Within HSE06 hybrid DFT, K2ScTlI6 in R3 is found to have a theoretical widest gap near the Fermi level of 3.322 eV and a theoretical gap between filled and empty levels of 3.322 eV.
HfTiSnS6 in P3m1 was studied in HSE06+D3(BJ), where its theoretical widest gap near the Fermi level equals 1.262 eV and its theoretical gap between filled and empty levels equals 1.262 eV.
Cd_Cr in MgCr₂O₄ (magnesium chromite) in I4₁/amd (1 out of 8) was studied in GGA-PBEsol (remark: doubtful: the moment doesn't fit the electron count, so bands are partly filled on this k-mesh), where its theoretical widest gap near the Fermi level equals 1.236 eV and its theoretical gap between filled and empty levels equals 0.000 eV. Experiment gives MgCr2O4 (Fd-3m) a band gap of 3.47 eV (nanostructure, UV-vis absorbance).
Ba_La in CoLaH₆ in R-3m (1 out of 4) was studied in DD-r²SCANH, where its theoretical widest gap near the Fermi level equals 1.742 eV, its theoretical gap between filled and empty levels equals 0.000 eV, its net spin moment of the cell equals 1 μB and its largest spin moment on one atom equals 0.387 μB.
Within HISS, Nb_Zn in chalcopyrite zinc silicon diarsenide (Nb doping level: 10%) (remark: doubtful) is found to have a theoretical widest gap near the Fermi level of 0.796 eV. When undoped ZnSiAs2 (chalcopyrite, I-42d) is measured, the band gap is 1.7 eV (298 K).
W3MoSe3Te5 in P3m1 was studied in r²SCAN0, where its theoretical widest gap near the Fermi level equals 1.571 eV and its theoretical gap between filled and empty levels equals 1.571 eV.
Ta_Sn in Cu₂ZnSnS₄ (copper zinc tin sulfide) in Pmn2₁ (1 out of 4) was studied in PBE0 (remark: doubtful), where its theoretical widest gap near the Fermi level equals 1.218 eV.
Within M06-HF, MgCd2SeTe2 in Imm2 is found to have a theoretical widest gap near the Fermi level of 6.507 eV and a theoretical gap between filled and empty levels of 6.507 eV.
Within r2SCAN meta-GGA, a neutral As-on-S antisite in a sheet of SiAsS (36-atom cell) (remark: doubtful) is found to have a theoretical widest gap near the Fermi level of 1.103 eV.
Within HSE06 hybrid DFT, Ti substituting for Zn (site 2 of 2) in Zn3V2O8 in Cmce (1 in 6) (remark: doubtful) is found to have a theoretical widest gap near the Fermi level of 1.897 eV. Measurements on undoped Zn3V2O8 (Cmce) find a band gap of 2.96 eV (powder, UV-vis absorption edge with integrating sphere).
Within DD-r²SCANH, neutral V_O (site 4 of 7) in Ta₂ThO₇ in P-1 (periodic cell with 40 atoms) (remark: doubtful) is found to have a theoretical widest gap near the Fermi level of 3.401 eV, a net spin moment of the cell of 0.500 μB and a largest spin moment on one atom of 0.071 μB.
Within AM05, Pb substituting for In in In2Si2O7 in Fd-3m (1 in 8) (remark: doubtful) is found to have a theoretical widest gap near the Fermi level of 1.136 eV.
Ru_Ti in K2NiF4-type distrontium titanate (1 out of 5) was studied in HSE06 hybrid DFT (remark: doubtful), where its theoretical widest gap near the Fermi level equals 2.006 eV. Experiment gives undoped Sr2TiO4 (I4/mmm) a band gap of 3.5 eV (powder, UV-Vis against BaSO4).
Within DD-RSH-CAM, ScRbSe₂O₆ in P6₃mc is found to have a theoretical widest gap near the Fermi level of 8.183 eV and a theoretical gap between filled and empty levels of 8.183 eV. When it is measured, the optical gap is 4.9 eV (298 K, UV-vis diffuse reflectance).
Within HSEsol, La₂BaTe₄ in Cmcm is found to have a theoretical widest gap near the Fermi level of 1.198 eV and a theoretical gap between filled and empty levels of 1.198 eV.
NaKCsP in P-3m1 was studied in PBEsol+D3, where its theoretical widest gap near the Fermi level equals 0.400 eV and its theoretical gap between filled and empty levels equals 0.400 eV.
In_Ge in chalcopyrite magnesium germanium diarsenide (1 out of 8) was studied in GGA-PBEsol, where its theoretical widest gap near the Fermi level equals 0.651 eV and its theoretical gap between filled and empty levels equals 0.000 eV.
Within HLE16, neutral Liᵢ in GaRuF₆ in R-3 (periodic cell with 32 atoms) is found to have a theoretical widest gap near the Fermi level of 0.686 eV and a theoretical gap between filled and empty levels of 0.000 eV.
Within HSE06 hybrid DFT, Na substituting for Si (site 6 of 7) in 21R-SiC in R3m (3.57% Na) (remark: doubtful) is found to have a theoretical widest gap near the Fermi level of 1.118 eV. In experiments on undoped SiC (21R, R3m), the band gap is 2.86 eV (exciton energy gap, at 4.2 or 6 K).
Within HSE06 hybrid DFT, Ge_P (site 1 of 2) in Ga₄P₂AsSb in P222₁ (1 out of 8) (remark: doubtful) is found to have a theoretical widest gap near the Fermi level of 0.496 eV and a net spin moment of the cell of 1 μB.
Br substituting for O in 2H-YCuO2 in P63/mmc (1 in 16) was studied in HSE06 hybrid DFT, where its theoretical widest gap near the Fermi level equals 1.599 eV, its theoretical gap between filled and empty levels equals 1.106 eV, its net spin moment of the cell equals 1 μB and its largest spin moment on one atom equals 0.190 μB. Experiment gives undoped YCuO2 (phase not stated) an optical gap of 3.5 eV.
Within HSE06 hybrid DFT, neutral As_Al (site 4 of 6) in Al₆As₅Sb in P3m1 (periodic cell with 48 atoms) is found to have a theoretical widest gap near the Fermi level of 0.360 eV and a theoretical gap between filled and empty levels of 0.360 eV.
Within DD-PBE0, Ti_Al (site 2 of 2) in Al₆GaP₇ in R3 (1 out of 12) (remark: doubtful) is found to have a theoretical widest gap near the Fermi level of 1.142 eV.
Within r2SCAN meta-GGA, neutral Ti_Li in TiBaLi₂O₄ in I-42m (periodic cell with 32 atoms) is found to have a theoretical widest gap near the Fermi level of 3.431 eV and a theoretical gap between filled and empty levels of 0.000 eV.